GaBAs₂ (R3m, rhombohedral), (112̄0) facet, 3.7 Å film by HSE06@PBE -> CBM depth below vacuum 3.77 eV
RhCo (R-3m), (11-20) surface, 6.5 Å film by GGA-PBEsol -> mean nearest-neighbour (NN) spacing 2.458 angstrom, slab thickness between the outermost nuclei 5.086 angstrom, shortest interatomic distance 2.368 angstrom
AlYO₃, film, in (112̄0) orientation,, about 11 Å thick by HSE06@PBE -> IP 7.75 eV
HfSiC₂ (P3m1, trigonal) by GGA-PBEsol -> enthalpy of formation -0.06 eV/atom
BaSeS (Cc), As substituting for S, 1 in 8 by GGA-PBEsol -> net magnetic moment of the simulation cell (spin only) 1 Bohr magnetons, maximum atom-resolved spin moment 0.196 Bohr magnetons
Ga₅InAsSb₅ (Cm, monoclinic) by PET-OMat-S (machine-learned potential) -> enthalpy of formation -0.15 eV/atom
AlGaO₃ (R3m, rhombohedral), two-dimensional crystal, 1 layer by HSE06+D3(BJ) -> calculated bandgap 3.07 eV; vs experiment: AlGaO3 (alloy, R-3c): band gap 6.45 eV (film, XPS energy-loss onset)
ZnNaAs (P4/nmm, tetragonal) by vdW-DF-cx -> calculated smallest valence-to-conduction band gap at the same k-point 0.572 eV